DFT results

Task: estimate the LAK result for C1 Ge3 Si2 (space group Imm2, no. 44) (at 5 GPa).
Answer: volume per atom 17.8 Å³ per atom

Q: What does PET-OMat-S (machine-learned potential) give for B1 In3 N4 (space group P-43m, no. 215)?
A: The volume per atom is 12.8 Å³ per atom.

Q: What does PBEsol give for ordered ZnS0.75Te0.125Se0.125 (space group Pm, no. 6)?
A: The volume per atom is 20.6 Å³ per atom.

Task: estimate the r²SCAN result for K2Li2TiS4 (space group C222).
Answer: volume per atom 24.2 Å³ per atom

Task: estimate the GFN1-xTB (tight binding) result for ordered Sn0.5Ge0.25Si0.25 (space group Fmm2, no. 42) (remark: doubtful: it relaxed to a cell whose proportions differ from the given one's by over 8%).
Answer: volume per atom 28.2 Å³ per atom

Q: What does r²SCAN give for lanthanum cobalt oxide (LaCoO3) (space group R-3c, no. 167)?
A: The volume per atom is 11.0 Å³ per atom.
Experiment gives LaCoO3 (Pm-3m) a volume of 11.15 Å³/atom (diffraction).

Q: What does PET-OMat-S (machine-learned potential) give for ordered In0.5Ga1.5STe2 (space group P1, no. 1)?
A: The volume per atom is 31.6 Å³ per atom.

Q: What does PET-MAD-S 1.6 (machine-learned potential) give for As4 Ga4 Hg1 Se1 (space group R3m, no. 160)?
A: The volume per atom is 24.0 Å³ per atom.

Q: What does vdW-DF3-opt1 give for I-copper tungsten sulfide?
A: The volume per atom is 20.4 Å³ per atom.

Q: What does rev-vdW-DF2 give for the hafnium platinum sulfide HfPt3S8 (space group P-3m1, no. 164)?
A: The volume per atom is 19.5 Å³ per atom.

Q: What does HSE06 give for S3 Se1 Tl3 V1 (space group R3m, no. 160)?
A: The volume per atom is 28.5 Å³ per atom.

Q: What does r²SCAN give for H2 Li1 N1 (space group Cm, no. 8)?
A: The volume per atom is 7.6 Å³ per atom.
In the lab, H2 Li1 N1 (I-4) shows a volume of 8.13 Å³/atom (diffraction).

Q: What does r²SCAN give for Al4 As4 Se1 Zn1 (space group R3m, no. 160)?
A: The volume per atom is 22.9 Å³ per atom.

Q: What does AM05 give for hafnium monosulfide (HfS) (space group P63/mmc, no. 194)?
A: The volume per atom is 16.3 Å³ per atom.

Q: What does PET-MAD-S 1.6 (machine-learned potential) give for the tantalum molybdenum silicide TaMoSi2 (space group Pmm2, no. 25) (remark: doubtful: it relaxed to a cell whose proportions differ from the given one's by over 8%)?
A: The volume per atom is 15.1 Å³ per atom.

Q: What does LAK give for Ge1 Li2 Se3 (space group Imm2, no. 44)?
A: The volume per atom is 24.3 Å³ per atom.

Task: estimate the WC result for O4 Sb1 Sc1 (space group Cmmm, no. 65).
Answer: volume per atom 11.8 Å³ per atom

Q: What does PBEsol give for perovskite potassium trifluorozincate?
A: The volume per atom is 13.3 Å³ per atom.
When it is measured, the volume is 13.29 Å³/atom (diffraction).

Task: estimate the LDA result for Cs2BrClF4 (space group P2/m).
Answer: volume per atom 23.6 Å³ per atom

Q: What does HSE06 give for Cu2AuSn2 intermetallic (space group P3m1, no. 156)?
A: The volume per atom is 18.8 Å³ per atom.

Q: What does HSE03 give for Ti4Co7Ni (space group P2/m) (at 20 GPa)?
A: The volume per atom is 10.9 Å³ per atom.

Q: What does optB88-vdW give for Bi2Pd intermetallic (space group Fm-3m, no. 225)?
A: The volume per atom is 27.3 Å³ per atom.
Measurements on Bi2Pd (I4/mmm) find a volume of 24.46 Å³/atom (diffraction).

Q: What does TM give for Ru3PtCu2Al6 intermetallic (space group I4mm, no. 107)?
A: The volume per atom is 13.2 Å³ per atom.

Task: estimate the AM05 result for KBr2 (space group C2/m) (+3% biaxial strain in the (100) plane).
Answer: volume per atom 43.1 Å³ per atom

Q: What does r²SCAN give for Hf5Zn intermetallic (space group P-62m, no. 189)?
A: The volume per atom is 21.0 Å³ per atom.

Q: What does r²SCAN give for bcc barium metal ((001) plane strained biaxially by +3%)?
A: The volume per atom is 67.4 Å³ per atom.
When unstrained Ba (Im-3m) is measured, the volume is 63.44 Å³/atom (300 K, diffraction).

Task: estimate the BEEF-vdW result for the titanium germanide TiGe (space group P213, no. 198).
Answer: volume per atom 16.5 Å³ per atom

Q: What does r²SCAN give for C1 Ge1 Sc2 (space group R3m, no. 160)?
A: The volume per atom is 16.6 Å³ per atom.

Task: estimate the r²SCAN result for Ca2AgAu intermetallic (space group Amm2, no. 38).
Answer: volume per atom 25.9 Å³ per atom

Q: What does rSCAN give for ε-Fe2N-type vanadium hemicarbide?
A: The volume per atom is 10.8 Å³ per atom.
Experimentally, V2C (Pbcn) has a volume of 10.99 Å³/atom (diffraction).

Q: What does r²SCAN give for the lanthanum carbide LaC (space group I4/mmm, no. 139)?
A: The volume per atom is 20.3 Å³ per atom.

Q: What does r²SCAN give for InAl4P4Sb (space group R3m) (+3% uniaxial strain along [11-20])?
A: The volume per atom is 23.5 Å³ per atom.